{"compound": "Ga₃Co₂Li₂", "space_group": "No. 139", "method": "r2SCAN+rVV10", "net moment [μB/atom]": 0.00}
{"compound": "Ca₂BaNTe", "space_group": "No. 123", "method": "DFT (PBEsol)", "volume [Å³/atom]": 26.1}
{"compound": "Ru₃Co (0001)", "space_group": "No. 194", "method": "DFT (r2SCAN)", "work function [eV]": 4.99}
{"compound": "TaMoC", "space_group": "P-3m1", "system": "dilute Cu solute", "method": "DFT (r2SCAN)", "heat of solution of Cu [eV]": 2.09, "heat of solution of Cu at saturation [eV]": 2.09, "change of volume by one atom of Cu [Å³]": -1.3, "excess of the heat at saturation over that from the element [eV]": 0.00}
{"compound": "ilmenite CdSnO3", "space_group": "R-3", "method": "an optimally tuned hybrid (PBE-based, with a spin-orbit correction)", "calculated excess of the least direct gap over the band gap, by the optimally tuned hybrid [eV]": 0.07}
{"compound": "Co3Ni", "space_group": "P63/mmc", "system": "(0001) surface", "method": "the study of a molecule's splitting in DFT (r2SCAN, on a path from the gas that only a learned potential relaxed)", "remark": "on (0001)", "barrier to splitting gaseous H2S in r2SCAN [eV]": 0.00}
{"compound": "Mg₃W₂O₁₀", "space_group": "No. 15", "method": "r2SCAN+U", "volume [Å³/atom]": 11.3}
{"compound": "NaSr4SiS4", "space_group": "P-42m", "method": "hybrid DFT (HSE06)", "calculated least direct gap [eV]": 1.12, "calculated band gap with spin-orbit coupling [eV]": 0.72}
{"compound": "Bi₁₃Lu₃O₂₄ (0001)", "space_group": "No. 146", "method": "DFT (r2SCAN)", "surface energy [J/m2]": 0.57}
{"compound": "Mg₁₂Sb₃AsN₄", "space_group": "No. 123", "system": "face: (1 1 0)", "method": "a search for surface states (r2SCAN+rVV10)", "calculated part of the gap that surface states fill [eV]": 1.38}
{"compound": "AuMn₂LaTe₂O₁₂", "space_group": "No. 2", "method": "r2SCAN+U", "bulk modulus [GPa]": 120}
{"compound": "ThRu2Si2", "space_group": "I4/mmm", "method": "DFT (r2SCAN)", "density [g/cm³]": 9.44, "energy above competing phases [meV/atom]": -163, "cohesive energy [eV/atom]": 6.56, "states at Fermi level [per eV per atom]": 0.44}
{"compound": "sodium metasilicate", "space_group": "No. 9", "method": "DFT (r2SCAN)", "net moment [μB/atom]": 0.00}
{"compound": "Cu₄Pd₂CsP₂", "space_group": "No. 123", "method": "DFT (r2SCAN)", "net moment [μB/atom]": 0.00}
{"compound": "PbZr₃B₅", "space_group": "No. 187", "method": "DFT (r2SCAN)", "density [g/cm³]": 7.66, "energy above competing phases [meV/atom]": 40, "cohesive energy [eV/atom]": 6.54, "states at Fermi level [per eV per atom]": 0.25}
{"compound": "InGaSb2", "space_group": "I-42d", "system": "(110) surface", "method": "r2SCAN+rVV10", "surface energy [J/m2]": 0.61}
{"compound": "ReTa₄₈Si₁₅", "space_group": "No. 1", "method": "DFT (r2SCAN)", "bulk modulus [GPa]": 219}
{"compound": "TcNbO₄ (1 3 0)", "space_group": "No. 60", "method": "DFT (r2SCAN)", "work function [eV]": 4.71}
{"compound": "GaK₃As₂", "space_group": "No. 72", "method": "HSE06+D3", "volume [Å³/atom]": 29.1}
{"compound": "GaInFeO₄", "space_group": "No. 10", "method": "r2SCAN+U", "shear modulus [GPa]": 57, "Young's modulus [GPa]": 154}
{"compound": "Ni₄NdLa₃", "space_group": "No. 156", "method": "DFT (r2SCAN)", "energy of formation [eV/atom]": -0.24}
{"compound": "CuAsSe", "space_group": "No. 60", "method": "DFT (r2SCAN)", "volume [Å³/atom]": 21.4, "experiment": "volume 21.29 Å³/atom (diffraction)"}
{"compound": "SnTi₃O₈", "space_group": "No. 3", "method": "DFT (r2SCAN)", "net moment [μB/atom]": 0.00}
{"compound": "In2AlI5", "space_group": "C2/m", "system": "(110) surface", "method": "DFT (r2SCAN)", "surface energy [J/m2]": 0.05}